r2SCAN meta-GGA gives orthorhombic indium antimony telluride (In3SbTe2) [Immm, no. 71] (at 2 GPa) a cell length a of 4.320 Å, a b-axis lattice constant of 6.073 Å, a c-axis length of 12.95 Å, a ρ of 7.051 g cm⁻³, a ⟨d_NN⟩ of 3.011 Å and a distance from indium to the closest atom in its first coordination shell of 2.982 Å. PET-OMat-S+D3(BJ) (machine-learned potential) predicts that burnt lime (CaO) (under uniaxial strain of -3% in the [110] direction) (remark: without LO-TO splitting) has a top zone-centre optical mode of 302 cm-1. Experimentally, unstrained CaO (Fm-3m) has a highest zone-centre phonon of 295 cm⁻¹ (infrared dielectric response). DFT (PBEsol) predicts that hexagonal LaGaAl [P-6m2, no. 187] has a θ_D from elastic constants of 350.0 K. DFT (PBEsol) gives tetragonal MgZn3Se4 [P-4m2, no. 115] a bulk elastic modulus of 60 GPa. vdW-DF2 gives tetragonal SrMgZrPt2 [I-4m2, no. 119] a heat of formation of -1.02 eV per atom. r2SCAN meta-GGA gives monoclinic La2HfZrO7 [Cm, no. 8] (at 15 GPa) a ρ of 7.923 g cm⁻³, a ⟨d_NN⟩ of 2.152 Å, a distance from hafnium to the closest atom in its first coordination shell of 2.118 Å, a longest Hf bond length in the first coordination shell of 2.121 Å and a ΔV/V_0 of -30.75 %. BEEF-vdW gives tetragonal LaZnAl3 [I-4m2, no. 119] a heat of formation of -0.39 eV per atom. HSE06 hybrid DFT predicts that monoclinic AgAl3 [P2/c, no. 13] (remark: doubtful: the k-mesh, or the interpolation on it, may be too coarse) has a near-Fermi-level density of states (DOS, window half-width ≈ 0.2 eV) of 0.345 states/eV per atom. optB88-vdW gives monoclinic Ba4TeSI2 [P2/m, no. 10] a volume of 41.2 A^3/atom. PET-OMat-S (machine-learned potential) predicts that rhombohedral Ta3Nb2 [R-3m, no. 166] (cell parameters taken from Ta3Mo2) (remark: without LO-TO splitting) has a top zone-centre optical mode of 211 cm-1. r2SCAN meta-GGA gives Rb2SeCl4IBr [I4mm] a heat of formation of -1.22 eV per atom. HSE06 hybrid DFT gives rhombohedral Pt6Te3Se [R3, no. 146] (remark: doubtful) a near-Fermi-level density of states (DOS, window half-width ≈ 0.2 eV) of 0.249 states/eV per atom. r2SCAN meta-GGA gives monoclinic Li2MgSnSe2Te2 [C2, no. 5] a lowest zone-center optical phonon frequency (negative if imaginary) of 56.06 cm-1, an average high-frequency dielectric constant of 5.617 and a directionally averaged long-wavelength refractive index of 2.370. r2SCAN meta-GGA gives orthorhombic SiGe [Pmma, no. 51] (+4.5% biaxial strain parallel to (010), zero out-of-plane strain) a strain-induced change in total energy of 51.34 meV atom⁻¹ and a mean in-plane stress σ_∥ (positive = tensile) of 7.838 GPa. r2SCAN meta-GGA gives orthorhombic Ta3Rh5 [Cmmm, no. 65] (+1.6% biaxial strain parallel to (001), zero out-of-plane strain) a calculated band-gap energy of 0.00 eV. HSEsol gives tetragonal PtNi5 [P4/mmm, no. 123] (cell parameters taken from CoNi5) (remark: doubtful: the cell isn't fully relaxed) a net magnetization of 0.73 Bohr magnetons per atom. HSE06+D3(BJ) gives Ag2ZrCl6 [R-3] (-2% biaxial strain in the (0001) plane) (remark: without LO-TO splitting) a top zone-centre optical mode of 338 cm-1. PBEsol+D3(BJ) predicts that trigonal silver aluminium diselenide (AgAlSe2) [P3m1, no. 156] (under uniaxial strain of -1.5% in the [1-100] direction) has a volume of 20.0 A^3/atom. Experiment gives unstrained AgAlSe2 (I-42d) a volume of 23.83 Å³/atom (diffraction). DFT (PBEsol) gives Rh2O3(II)-type aluminum(III) oxide a volume of 8.4 A^3/atom. In the lab, Al2O3 (R-3c) shows a volume of 8.47 Å³/atom (diffraction). PET-OMat-S (machine-learned potential) gives rhombohedral SbCrF6 [R-3, no. 148] (remark: doubtful: it relaxed to a cell whose proportions differ from the given one's by over 8%) a lowest zone-center optical phonon frequency (negative if imaginary) of 57.49 cm-1. DFT (PBEsol) predicts that Sc2InAlN4 [P2/m] (+3.6% uniaxial strain along [100], other dimensions held) has a strain-induced change in total energy of 16.00 meV atom⁻¹ and a uniaxial stress (tension positive) of 12.78 GPa. DFT (PBEsol) predicts that vacancy-ordered double perovskite Rb2SnBr6 [Fm-3m] (+2.25% biaxial strain in the (001) plane) has a strain-induced change in total energy of 1.538 meV atom⁻¹ and a mean in-plane stress σ_∥ (positive = tensile) of 0.328 GPa. DFT (PBEsol) gives BiTaO4 [Cm] a static k value of 22.3. Measurements on BiTaO4 (phase not stated) find a static permittivity of 43.5 (ceramic, at microwave frequency). DFT (PBEsol) predicts that rhombohedral K2PbSe2O8 [R-3m, no. 166] has a lowest zone-center optical phonon frequency (negative if imaginary) of -29.78 cm-1, an average high-frequency dielectric constant of 3.315, a directionally averaged long-wavelength refractive index of 1.821 and a refractive index difference n_e − n_o of -0.120. PBE0 gives BaSr3Si8 [R32] (remark: doubtful: it includes the strain energy of another functional's geometry) an enthalpy of mixing ΔH_mix from the P4332 end members BaSi2 and SrSi2 of 2.070 meV atom⁻¹. DFT (PBEsol) predicts that LuRh3B2 [P6/mmm] has a heat of formation of -0.73 eV per atom. DFT (PBEsol) gives orthorhombic Zr2AuAg [Pmm2, no. 25] a volume of 19.0 A^3/atom. HSE06+D3(BJ) predicts that monoclinic AuNO2F6 [P2/m, no. 10] (at 2 GPa) has a calculated min. direct gap of 4.341 eV. r2SCAN meta-GGA predicts that hexagonal SrPtZn [P-6m2, no. 187] has a volume of 23.6 A^3/atom. r2SCAN meta-GGA predicts that hexagonal TiNi2Al [P63/mmc, no. 194] has a ρ of 6.113 g cm⁻³, a ⟨d_NN⟩ of 2.433 Å, a cell length a of 3.989 Å, a c-axis length of 7.578 Å and a mean bond length between the Ti site and its 8 nearest neighbours of 2.599 Å. In experiments on TiNi2Al (DO3, Fm-3m), the density is 6.38 g/cm³. r2SCAN meta-GGA predicts that orthorhombic Hg3Se2Te [C222, no. 21] (remark: without LO-TO splitting) has a top zone-centre optical mode of 163 cm-1. rev-vdW-DF2 gives BaAsSi [P-6m2] a bulk elastic modulus of 44 GPa.